Simulation summary

At the PBE level, the (100) ordered Ta$_{0.5}$Nb$_{0.5}$N surface (Imm2) (8.9 Å thick) shows a density of states within about 0.2 eV of the Fermi level of 0.499 states/eV per atom.

At the PBE level, neutral arsenic on the indium site (As$_{In}$) in ordered In$_{0.5}$Ga$_{0.25}$Al$_{0.25}$As (Pmm2) (32-atom host supercell) shows a mean outward shift of the defect site's first shell of neighbours of -0.012 Å and a largest shift of a host atom of 0.039 Å.

According to LDA, Sn$_2$AsPCl$_2$ (Pm) has a mean electronic relative permittivity of 7.785 and a long-wavelength refractive index (mean over directions) of 2.790.

At the WC level, a neutral Ta vacancy (site 3 of 3) in Ta3VO10 (Amm2) (28-atom cell, from the pure elements) (remark: doubtful: it includes the strain energy of another functional's geometry) shows a defect formation energy of 17.6 eV.

At the HSE06@PBE level, the (10-10) ordered In$_{0.5}$Ga$_{0.5}$AlO$_3$ surface (P-3m1) (5.5 Å thick) shows a calculated smallest direct gap of 3.334 eV.

At the PBE level, In$_8$RuP$_6$As$_3$ (Cm) (long dopant–dopant distance) shows a calculated gap between filled and empty levels of 0.000 eV.

According to PBE0@PBE, the (100) ordered Mg$_{0.5}$Zn$_{0.5}$F$_2$ surface (Cmmm) (13.4 Å thick) has a calculated band gap of 7.4 eV.

At the LDA level, AgGaOSe (R3m) shows a calculated band gap of 0.0 eV.

At the PBEsol level, the (11-20) In$_2$GaAsSb$_2$ surface (P3m1) (4.4 Å thick) shows an electron affinity of 3.8 eV.

At the WC level, SrCaPt$_3$O$_8$ (R3m) shows a volume of 14 Å³ per atom.

According to PET-OMat-S (machine-learned potential), the (001) FeB-type titanium monosilicide surface (Pnma) (10.0 Å thick) has a surface energy of 2.3 J/m².

At the LDA level, Fe$_2$PBr (P4mm) shows a net moment of 1.1 μB per atom.

According to r2SCAN+D3(BJ)-ATM, NbWS$_2$Te$_2$ (Pm) (remark: doubtful) has a density of states within about 0.4 eV of the Fermi level of 0.454 states/eV per atom.

According to r2SCAN+D3(BJ), ordered WS$_{1.5}$Se$_{0.5}$ (Pm) has a volume of 19 Å³ per atom.

Measurements on bulk Sb2S3 (Pnma) find a smallest direct gap of 1.72 eV (single crystal, direct, optical absorption). According to LDA, a 2D slab of stibnite antimony trisulfide (Pnma) (number of layers: 2) has a calculated smallest direct gap of 1.274 eV.

According to PBEsol, a neutral aluminum vacancy (V$_{Al}$) in B2 nickel monoaluminide (32-atom host supercell) has a mean outward shift of the defect site's first shell of neighbours of -0.012 Å and a largest shift of a host atom of 0.030 Å.

According to PET-OMAD-S (machine-learned potential), Cd4Zn2SeSTe4 (C2) has a volume of 29 Å³ per atom.

At the PBEsol level, IrMoO$_5$ (Amm2) shows a lattice constant a of 3.754 Å, a lattice constant b of 3.905 Å and a lattice constant c of 12.34 Å.

According to r²SCAN, the (001) surface of alpha-cristobalite GeO2 (P41212) (10.8 Å film) has a surface energy of 1.7 J/m².

According to PBE, the (110) half-Heusler ZrCoBi surface (6.6 Å thick) has a calculated band gap of 0.0 eV.

Measurements on the (111) surface of Nb (Im-3m) find a work function of 4.37 eV (single crystal, (111) face, recommended from several methods). According to r²SCAN, the (111) niobium surface (4.7 Å thick) has a work function of 3.6 eV.

At the MACE-MPA-0 (machine-learned potential) level, neutral gallium on the indium site (Ga$_{In}$) in InGaS$_3$ (R3c) (40-atom supercell, elemental reference states) shows a defect formation energy of 0.2 eV.

According to MACE-MPA-0 (machine-learned potential), the (11-20) LuThAl$_6$ surface (P-6m2) (6.3 Å thick) has a surface energy of 1.1 J/m².

According to MACE-MPA-0 (machine-learned potential), Si substituting for P in NaSnP (Cmc21) (under +1% of biaxial strain in the (10-10) plane (on the ordered crystal's own axes), 1 in 8) has a substitution energy of 1.2 eV.

As measured, PbSe (Fm-3m) has an electron affinity of 4.2 eV. At the PBEsol level, a (001)-oriented surface of clausthalite (lead selenide) (15.5 Å thick) shows an electron affinity of 3.9 eV.

According to MACE-MPA-0 (machine-learned potential), GaAlGeO$_5$ (Pc) has a volume of 12 Å³ per atom.

According to r²SCAN, a 2D slab of ordered ZrSTe$_{0.5}$Se$_{0.5}$ (remark: doubtful) has an ionization potential of 5.2 eV.

At the PBE level, the (010) ordered TaAs$_{0.5}$P$_{0.5}$ surface (Imm2) (5.1 Å thick) shows a mean distance to the nearest neighbour of 2.504 Å, a distance between the film's outermost nuclei of 3.686 Å and a shortest distance between two atoms of 2.443 Å.

At the r²SCAN level, the (100) Ag$_2$HgSiTe$_4$ surface (I-42m) (15.7 Å thick) shows a calculated smallest direct gap of 0.801 eV.

Experimentally, GeSe (Pnma) has a smallest direct gap of 1.52 eV (nanostructure, 4 layers, diffuse reflectance). According to HSE06@PBE, a 2D slab of α-germanium selenide (Pnma) (layer count 1) has a calculated smallest direct gap of 1.633 eV.

At the PBEsol level, the (10-10) TaSiC$_2$ surface (P6$_3$mc) (13.9 Å thick) shows a density of states within about 0.2 eV of the Fermi level of 0.313 states/eV per atom.

According to HSE06, AgInAsI (R3m) has a calculated smallest direct gap of 1.059 eV.